Computed values

niobium pentoxide (Pnma) | DFT (PBEsol) | atomic volume 13.9 Å³ per atom; vs measured: Nb2O5 (C2/c): volume = 11.91 Å³/atom (diffraction)